{"formula": "hexagonal LaZr35", "sg": "P-6m2, No. 187", "xc": "DFT-r2SCAN", "modulus of elasticity in shear [GPa]": 48, "Young's modulus of elasticity [GPa]": 123}
{"formula": "orthorhombic Rb2CaSnO4", "sg": "Pbcn, No. 60", "xc": "r²SCAN+rVV10", "net magnetization [μB per atom]": 0.00}
{"formula": "cubic Mg2Ni3Si", "sg": "P4132, No. 213", "xc": "DFT-r2SCAN", "net magnetization [μB per atom]": 0.00}
{"formula": "trigonal MgSc2HfTe6", "sg": "P-31c, No. 163", "xc": "r²SCAN+rVV10", "mean atomic volume [Å³ per atom]": 29.6}
{"formula": "monoclinic K3BiO", "sg": "C2/m, No. 12", "xc": "G0W0 with spin-orbit coupling", "computed VBM–CBM gap [eV]": 0.99}
{"formula": "orthorhombic TiTa11WSi3B14", "sg": "Pmmn, No. 59", "xc": "DFT-PBEsol", "modulus of elasticity in shear [GPa]": 219, "Young's modulus of elasticity [GPa]": 523}
{"formula": "rhombohedral CaSmAlSiO6", "sg": "R3, No. 146", "case": "H in an interstitial position", "xc": "DFT-r2SCAN", "remark": "4f moments left out", "Eb of one added H atom [eV]": -3.87, "volume occupied by a single inserted H atom [Å³]": 4.4, "change in the cell's net magnetic moment due to a single hydrogen interstitial [Bohr magnetons]": 1}
{"formula": "cubic PtBiSb", "sg": "P213, No. 198", "case": "(100)-oriented surface", "xc": "DFT-r2SCAN", "remark": "on (100), next to Pt", "r2SCAN activation energy for H2 dissociation from the gas phase [eV]": 0.4, "TS energy for H2 bond scission calculated with the r2SCAN meta-GGA [eV]": 0.40, "E_ads(dissociated H2, adjacent fragments, r2SCAN) [eV]": 0.33}
{"formula": "Ca26ThC27Se9", "sg": "P3m1", "xc": "DFT-HSE06", "calculated density [g/cc]": 3.20, "energy above the convex hull of competing phases [meV/atom]": 114}
{"formula": "Cu2Ta4O11", "sg": "C2/c", "xc": "the study of doping limits (r²SCAN, against HSE06's band edges)", "p-type doping limit above the VBM [eV]": 0.60, "n-type Fermi-level limit below EC [eV]": 2.02, "lower of the two doping limits, each measured into the gap from its band edge [eV]": 0.60}
{"formula": "monoclinic GdY17Ga6O36", "sg": "Cm, No. 8", "xc": "DFT-r2SCAN", "calculated density [g/cc]": 5.55, "energy above the convex hull of competing phases [meV/atom]": 2, "atomization energy per atom [eV per atom]": 6.67}
{"formula": "monoclinic Zn3GaAl5Se10S2", "sg": "C2, No. 5", "xc": "r²SCAN+rVV10", "incompressibility [GPa]": 48}
{"formula": "monoclinic HgZn3Se2S2", "sg": "C2, No. 5", "xc": "DFT-r2SCAN", "calculated density [g/cc]": 5.70, "energy above the convex hull of competing phases [meV/atom]": 37, "atomization energy per atom [eV per atom]": 2.70}
{"formula": "hexagonal K4Mo14N21", "sg": "P-6, No. 174", "xc": "DFT-r2SCAN", "modulus of elasticity in shear [GPa]": 66, "Young's modulus of elasticity [GPa]": 172}
{"formula": "orthorhombic Y2PtGe", "sg": "Amm2, No. 38", "xc": "DFT-r2SCAN", "calculated density [g/cc]": 8.16, "energy above the convex hull of competing phases [meV/atom]": 15, "atomization energy per atom [eV per atom]": 5.63, "DOS at EF [per eV per atom]": 0.41}
{"formula": "Mg3Sc(AsO4)(SO4)3", "sg": "P-4m2", "xc": "a hybrid's calculation of manganese's light (HSE06 ΔSCF on r²SCAN+U's structure, scaled to measurement)", "Mn²⁺ emission energy [eV]": 2.58}